GeIn$_2$SnSr$_3$ (Imm2, #44) by PET-OMat-S (machine-learned potential) => volume 33.0 Å³/atom
Bi$_2$MnSr (I$\bar{4}$m2, #119), under an applied pressure of 6 GPa by DFT (PBEsol) => largest spin moment on one atom 3.532 μB [observed: Bi2MnSr (I4/mmm): ordered moment = 3.75 μB (for Mn, at 10 K, by neutron diffraction, on a single crystal)]
BGaTa$_4$ (P4/mcc, #124) by hybrid DFT (HSE06) => theoretical band gap 0.00 eV
BiLu$_2$N (P4/nmm, #129) by MACE-MPA-0 (machine-learned potential) => volume 22.1 Å³/atom
GaIrNiPt (P4/nmm, #129) by DFT-LDA (remark: doubtful: it includes the strain energy of another functional's geometry) => formation energy -0.29 eV/atom
magnesium pyrovanadate (P$\bar{1}$, #2), under biaxial strain of +3% in the (001) plane by M06-SX => theoretical smallest direct gap 5.054 eV
BiLaO$_6$Zn$_2$ (R$\bar{3}$, #148) by vdW-DF-C09 => theoretical band gap 1.79 eV
K2MnCl4Br2 (I4/mmm), +1.2% uniaxial strain along [001] by hybrid DFT (HSE06) => magnetic moment 0.33 μB/atom
Ni$_3$Te$_4$ (R$\bar{3}$m, #166) by rev-vdW-DF2 => formation energy -0.19 eV/atom
C$_6$H$_8$Cl$_2$N$_2$Ni (P2/c, #13) by DFT-LDA => electron effective mass 2.10 m_e
Sc2TiVO6 (R3) by DFT (PBEsol) (remark: not the ground state; doubtful: the gap is so narrow that the bands may be inverted) => electron effective mass 1.98 m_e
NbRu$_4$Ta (P$\bar{3}$m1, #164) by hybrid DFT (HSE06) => theoretical band gap 0.00 eV
InO$_6$V$_2$ (C2/m, #12) by TM => theoretical band gap 0.00 eV
Ca$_3$Ni$_2$Sr$_2$ (C2/m, #12) by hybrid DFT (HSE06) (remark: without LO-TO splitting) => highest zone-center phonon 185 cm-1
TaPd (P4/nmm) by vdW-DF3-opt1 => volume 16.3 Å³/atom
potassium oxide (R$\bar{3}$m, #166) by SCAN (remark: doubtful: it includes the strain energy of another functional's geometry) => formation energy -1.15 eV/atom [observed: K2O (cubic, Fm-3m): formation enthalpy = -363 kJ/mol]
CdMgO$_2$ (P4/nmm, #129) by DFT (r2SCAN) => volume 11.4 Å³/atom
Cl$_6$Na$_2$SnZn (R3, #146) by DFT (PBEsol) => bulk modulus 32 GPa
Al2RhRu2Nb (P4mm) by PET-OMat-S (machine-learned potential) => formation energy -0.65 eV/atom
CrPd$_2$ (P2$_1$/m, #11), under biaxial strain of +1.2% in the (001) plane by PET-OMat-S (machine-learned potential) => volume 15.1 Å³/atom
S$_4$SnV (R3m, #160) by PBEsol+DMFT => largest lasting moment of a d shell in the paramagnet 0.665 μB, largest instantaneous moment of a d shell 1.878 μB, mass enhancement of the quasiparticles 1.598
Co$_3$Ni$_2$ (P4/mmm, #123), under biaxial strain of +1.5% in the (110) plane by PET-OMat-S (machine-learned potential) => volume 10.9 Å³/atom
CrHfN (P4/nmm, #129) by DFT-LDA => density of states within about 0.2 eV of the Fermi level 0.516 states/eV per atom
Zr2Ti2CN3 (R3m), +2.4% uniaxial strain along [0001] by DFT (r2SCAN) => density of states within about 0.2 eV of the Fermi level 0.341 states/eV per atom, energy relative to the unstrained cell 7.559 meV/atom, uniaxial stress, positive in tension 9.400 GPa
Li8Hg (I4/mmm) by SCAN (remark: doubtful: the k-mesh, or the interpolation on it, may be too coarse) => density of states within about 0.2 eV of the Fermi level 0.374 states/eV per atom
rhombohedral indium monoselenide, uniaxial strain ∥ [1$\bar{1}$00]: +1% by r2SCAN+D3(BJ) => volume 29.7 Å³/atom
MoSn$_4$ (I$\bar{4}$2m, #121) by DFT (r2SCAN) => volume 24.1 Å³/atom
Na2AgTlF6 (R3) by hybrid DFT (HSE06) => lattice constant a 5.871 Å, lattice constant c 15.57 Å, density 5.060 g/cm³, mean distance to the nearest neighbour 2.217 Å, shortest distance from Na to its first shell of neighbours 2.262 Å, longest distance from Na to its first shell of neighbours 2.421 Å
carbon disulfide (P4$_2$/mnm, #136) by rVV10 (remark: doubtful) => hole mass (harmonic mean over directions) 1.075 m_e
carbon tetrabromide (I$\bar{4}$2m, #121) by evGW@r2SCAN => theoretical smallest direct gap 6.862 eV, median energy of the optical transitions 13.81 eV
Ba$_2$BiPZn (Cmc2$_1$, #36) by WC (remark: doubtful: it includes the strain energy of another functional's geometry) => formation energy -0.86 eV/atom
ClI$_2$Na$_3$ (Imm2, #44) by MACE-MPA-0 (machine-learned potential) (remark: doubtful: it relaxed to a cell whose proportions differ from the given one's by over 8%) => formation energy -1.51 eV/atom